Calculated properties

compound & symmetry & case & method & remark & result & lab value \\
\hline
C₁₀H₈Br₂Fe & P2₁ & - & PET-OMat-S+D3(BJ) (machine-learned potential) & without LO-TO splitting & highest-frequency Γ mode without LO–TO splitting 3184 cm^-1 & highest zone-centre phonon = 3110 cm⁻¹ (powder, 295 K, FTIR in KBr pellet) \\
CBr₃F₃Ge & C2/m & - & optB88-vdW & - & effective mass of electrons 1.86 m0 & - \\
krypton & P6₃/mmc & -1% [1-100] uniaxial strain & r2SCAN+D3(BJ) & - & min. optical phonon freq. at Γ (imag. as negative) 23.33 cm^-1 & - \\
Zr₄GaCdC₂ & P-6m2 & - & r2SCAN meta-GGA & - & lattice parameter a 3.333 Å; c 14.72 Å; ρ 6.695 g/cm3; average nearest-neighbor distance 2.498 Å & - \\
Pb3Nb2O8 & R-3m & - & optB88-vdW & - & effective mass of electrons 1.81 m0 & - \\
ordered Sc₀.₅Al₀.₅N & Pca2₁ & - & r2SCAN meta-GGA & - & effective mass of electrons 0.78 m0 & - \\
PtNi₇ & P-6m2 & +2.4% biaxial strain parallel to (0001) & optB88-vdW & - & density of states N(E) averaged over approximately EF ± 0.2 eV 2.008 states/eV per atom; near-EF spin polarization -80.87 %; maximum site-projected spin moment 0.676 Bohr magnetons & - \\
HfPtS₃Te & P3m1 & - & HSE06 hybrid DFT & - & calculated Eg 0.9 eV & - \\
Cs₃TiF₆ & I4/mmm & - & vdW-DF-cx & - & maximum site-projected spin moment 0.893 Bohr magnetons & - \\
WAu₄ & I4/m & - & r2SCAN+rVV10 & - & cell volume per atom 17 Å³/atom & - \\
CsNaInBi & R3m & - & HSE12 & - & calculated minimum direct band gap 1.081 eV; hole conductivity effective mass (directional harmonic mean) 0.358 m0 & - \\
ZrSO & Pnma & - & r2SCAN+rVV10 & doubtful & effective mass of electrons 2.44 m0 & - \\
CH4 & I-43m & - & r2SCAN0 & - & calculated minimum direct band gap 10.50 eV; median photon energy of the optical transitions 14.90 eV & - \\
Rb2LiNF6 & Fm-3m & - & DFT (PBEsol) & without LO-TO splitting & highest-frequency Γ mode without LO–TO splitting 479 cm^-1 & - \\
CuAuInAlTe₄ & I-4 & -0.8% biaxial strain parallel to (110) & HISS & - & calculated minimum direct band gap 1.156 eV; strain energy per atom 1.204 meV/atom; average in-plane stress (tensile positive) -0.811 GPa & - \\
NiAuAgSn₂ & P3m1 & - & HSE06 hybrid DFT & - & bulk modulus B 93 GPa & - \\
CrAu₆In & P4/mmm & spin-paired calculation & DFT (PBEsol) & - & cell volume per atom 17 Å³/atom & - \\
Ir2Ni2GeSi & P4mm & - & MACE-MPA-0 (machine-learned potential) & - & min. optical phonon freq. at Γ (imag. as negative) 73.51 cm^-1 & - \\
GaAl₃P₂As₂ & C2 & - & HSE06 hybrid DFT & - & relative energy vs. Amm2 ordering -0.043 meV/atom & - \\
La₂MnZnAs₂S₂ & P-4m2 & +1% biaxial strain parallel to (100) & AM05 & - & calculated Eg 0.2 eV & - \\
HfPd₇ & Fm-3m & - & GFN1-xTB (tight binding) & - & cell volume per atom 17 Å³/atom & - \\
LaCo₂SiN & Cmcm & fixed LaMn₂SiN cell & r2SCAN meta-GGA & - & magnetic moment 0.6 μ_B/atom & - \\
Nb₃In & P4/mmm & - & rev-vdW-DF2 & - & density of states N(E) averaged over approximately EF ± 0.2 eV 0.653 states/eV per atom; G_VRH 58.78 GPa; Young's modulus E in the Hill approximation 155.3 GPa; c11 222.0 GPa; c12 121.8 GPa; c13 111.9 GPa & - \\
BaAl₂TiO₆ & R3 & R3 configuration, 67% heteroatomic pairs & HSE06 hybrid DFT & - & ρ 4.164 g/cm3; average nearest-neighbor distance 1.956 Å; lattice parameter a 4.970 Å; c 37.49 Å & - \\